| Crystal | Symmetry | Case | Functional | Remark | Result | experiment |
|---|---|---|---|---|---|---|
| SrPdAl3 | Fmm2 | - | HSE06 hybrid DFT | - | electronic DOS in a window of about ±0.4 eV centered on the Fermi energy 0.371 states/eV per atom | - |
| thallium(I) hexafluoroantimonate (TlSbF6) | R-3 | - | PET-MAD-S 1.6 (machine-learned potential) | - | GH 10.58 GPa; aggregate Young's modulus Y (VRH) 26.87 GPa; elastic tensor component C11 40.08 GPa; elastic tensor component C12 12.20 GPa; elastic tensor component C13 7.99 GPa; elastic tensor component C33 38.69 GPa | - |
| Sr2ThS4 | Cmmm | - | HSE06 hybrid DFT | - | theoretical lowest direct band-gap energy E_dir 3.758 eV | - |
| Cd6S2Se3Te | P3m1 | - | r2SCAN meta-GGA | without LO-TO splitting | highest optical phonon frequency at Γ 285 1/cm | - |
| CaBi2O6 | P-31m | - | DFT (PBEsol) | - | bulk modulus 87 GPa | - |
| Mg2Sc6BO | Fm-3m | - | HSE06 hybrid DFT | - | lowest zone-center optical phonon frequency (negative if imaginary) 68.97 1/cm | - |
| ordered Sn0.25Si0.75O2 | Cmmm | on the lattice of GeSi3O8 | BLYP | - | theoretical lowest direct band-gap energy E_dir 4.580 eV | - |
| GaAlNP | P3m1 | +4.5% uniaxial strain along [0001] | DFT (PBEsol) | - | energy difference ΔE with respect to the unstrained lattice 21.93 meV per atom; stress along the uniaxial loading direction (positive for tension) 9.636 GPa | - |
| ordered PtSi0.75Ge1.25 | P-43m | - | r2SCAN meta-GGA | - | theoretical energy band gap 0.00 eV | - |
| K2PCl5 | I4mm | - | r2SCAN+D3(BJ) | without LO-TO splitting | highest optical phonon frequency at Γ 494 1/cm | - |
| hafnium(IV) oxide (HfO2) | P4_2/nmc | -1.5% biaxial strain in the (110) plane | DFT (PBEsol) | - | theoretical lowest direct band-gap energy E_dir 4.635 eV | unstrained HfO2 (phase not stated): smallest direct gap 5.9 eV |
| ordered IrGa0.5Al0.5 | P4/mmm | - | HSE06 hybrid DFT | - | electronic DOS in a window of about ±0.2 eV centered on the Fermi energy 0.192 states/eV per atom; Fermi-surface average of vF 5.390 10⁵ m/s | - |
| HfTaB4 | P6/mmm | - | DFT-LDA | - | atomic volume 9.1 Å³ per atom | - |
| Cu2ZrCl6 | R-3 | - | PET-OMat-S+D3(BJ) (machine-learned potential) | - | lowest zone-center optical phonon frequency (negative if imaginary) 51.96 1/cm | - |
| MgCdZn | Imma | - | MACE-MPA-0 (machine-learned potential) | - | GH 18.34 GPa; aggregate Young's modulus Y (VRH) 48.94 GPa; ν_VRH 0.334; polycrystalline longitudinal sound velocity 3.602 km s⁻¹; speed of sound (shear waves, polycrystal) 1.797 km s⁻¹; Debye temperature from elastic constants 222.2 K | - |
| Mo3W | Pm-3n | - | PET-OMat-S (machine-learned potential) | - | maximum zone-centre vibrational frequency of the computational cell 256.1 1/cm | - |
| ZrTa2CN2 | I4mm | - | r2SCAN meta-GGA | - | ρλ along the c-axis 78.42 10⁻¹⁶ Ω m² | - |
| CuTi2SbP2 | Pmm2 | - | SG4 | - | atomic volume 15.5 Å³ per atom | - |
| Na2SnZrS4 | P2/m | - | BEEF-vdW | - | maximum zone-centre vibrational frequency of the computational cell 290.3 1/cm | - |
| ordered Sc0.5Al0.5N | R-3m | at 5 GPa | r2SCAN meta-GGA | - | change in cell volume -1.999 % | - |
| TiTaMnPt | F-43m | - | GW (G0W0 from PBE) | - | electronic DOS in a window of about ±0.2 eV centered on the Fermi energy 1.063 states/eV per atom; Fermi-surface average of vF 2.971 10⁵ m/s | - |
| I8BrCl3 | P1 | -2.25% biaxial strain in the (100) plane | HSE06+D3(BJ) | - | lowest zone-center optical phonon frequency (negative if imaginary) 15.12 1/cm | - |
| NaLiAg2HfS4 | P-42m | -1% biaxial strain in the (001) plane | DFT (PBEsol) | - | static dielectric constant ε0 6.6 | - |
| tetragonal yttrium oxide fluoride | - | - | HSE06 hybrid DFT | - | theoretical lowest direct band-gap energy E_dir 6.954 eV | YOF (R-3m): band gap 7.2 eV (powder) |
| MgGa2SnN4 | I-42m | - | PET-OMat-S (machine-learned potential) | without LO-TO splitting | highest optical phonon frequency at Γ 623 1/cm | - |
| Ti2ZrC3 | Immm | on the lattice of Ti2VC3 | r2SCAN meta-GGA | - | EPC constant λ 0.168; electron mean free path λ (300 K) 32.62 nm | - |
| HfPdCuIn | F-43m | - | HSE06 hybrid DFT | - | elastic tensor component C44 81.24 GPa; ν_VRH 0.351 | - |
| CsScGeBr6 | P312 | at 1 GPa | r2SCAN meta-GGA | - | lowest zone-center optical phonon frequency (negative if imaginary) 12.58 1/cm; relative permittivity εr (electronic contribution, averaged over directions) 3.546; n∞ (orientational average) 1.883 | - |
| Ca3InO | Pm-3m | - | WC | - | electronic DOS in a window of about ±0.2 eV centered on the Fermi energy 0.704 states/eV per atom | - |
| InGa6As5Sb2 | Imm2 | at 4.5 GPa | r2SCAN+rVV10+SOC | - | theoretical energy band gap 0.47 eV | - |
| V2Rh3 | Immm | - | HSE06 hybrid DFT | - | formation energy per atom -0.47 eV atom⁻¹ | - |
| Lu2CS | P6_3/mmc | on the lattice of Sc2CS | r2SCAN meta-GGA | - | electronic DOS in a window of about ±0.2 eV centered on the Fermi energy 0.062 states/eV per atom | - |